formula & symmetry & system & method & remark & result & measured \\
\hline
Ta8AlP3 & P422, No. 89 & - & SevenNet-l3i5 (machine-learned potential) & without LO-TO splitting & top zone-centre optical mode 392 cm⁻¹ & - \\
CdCN2 & R-3m, No. 166 & applied [11-20]–[0001] shear of +2.4% & HSE06+BSE & - & E_b (lowest direct exciton) 0.448 eV; index of refraction n at a wavelength of 589 nm accounting for electron-hole attraction 2.172 & - \\
ordered MgTiIrIn0.5Al0.5 & P-4m2, No. 115 & -1% biaxial strain parallel to (001) & HSE06 hybrid DFT & - & cell parameter a 4.389 Å; c lattice constant 6.451 Å; ρ 8.961 g/cm^3; mean distance to the closest neighbouring atom 2.693 Å; shortest Ti–X distance (X in the first shell) 2.663 Å; distance from titanium to the furthest atom in its first coordination sphere 3.226 Å & - \\
ordered ZnSn0.75Si0.25As2 & C2, No. 5 & - & PET-OMAD-S (machine-learned potential) & - & minimum optical phonon frequency ω_min at the Γ point (imaginary modes negative) 43.27 cm⁻¹ & - \\
HfTaMn2 & P4/mmm, No. 123 & - & PBEsol+DMFT & - & calculated bandgap energy 0.00 eV & - \\
MgCoIrSn & F-43m, No. 216 & - & MACE-MPA-0 (machine-learned potential) & - & average volume per atom 15.4 Å³ per atom & - \\
CsCdSb & P63mc & - & PBEsol+D3(BJ) & - & formation energy per atom -0.24 eV atom⁻¹ & - \\
body-centered cubic Sn & - & - & HSE03 & - & density of states within about 0.2 eV of the Fermi energy 0.532 states/eV per atom; average Fermi velocity 16.29 10⁵ m/s & - \\
Mg2MnCl6 & C2/m, No. 12 & NSP calculation & r2SCAN+rVV10 & - & cell parameter a 13.04 Å; unit-cell edge length b 3.519 Å; c lattice constant 8.418 Å; ρ 2.821 g/cm^3; mean distance to the closest neighbouring atom 2.413 Å & - \\
CaBeNH & P3m1, No. 156 & - & r2SCAN meta-GGA & - & electron band mass 0.62 m_0 & - \\
Fe7Cr6 & R-3m, No. 166 & lattice fixed to that of Fe7Mo6 & DFT (PBEsol) & doubtful & net magnetic moment μ 0.66 Bohr magnetons per atom & - \\
Fe2Pd3Ni3 & Pm & -0.75% biaxial strain in the (001) plane & TASK & - & net magnetic moment μ 1.15 Bohr magnetons per atom & - \\
CrSn2 & P6222, No. 180 & +1.5% biaxial strain parallel to (0001) & SevenNet-0 (machine-learned potential) & - & average volume per atom 22.3 Å³ per atom & unstrained CrSn2 (Fddd): volume = 19.68 Å³/atom (diffraction) \\
NiTe2O6F2 & P-3, No. 147 & - & N12 & doubtful & hole effective mass (harmonic mean over directions) 4.212 m_0 & - \\
VNb2WSe8 & Pmm2 & - & r2SCAN+rVV10 & doubtful & electron spin polarization in an energy window around E_F -18.31 % & - \\
Ba2WCuO6 & I4/mmm, No. 139 & - & r2SCAN meta-GGA & - & cell parameter a 5.556 Å; c lattice constant 8.758 Å; ρ 7.592 g/cm^3; mean distance to the closest neighbouring atom 2.108 Å; shortest Cu–X distance (X in the first shell) 1.991 Å; distance from copper to the furthest atom in its first coordination sphere 1.991 Å & - \\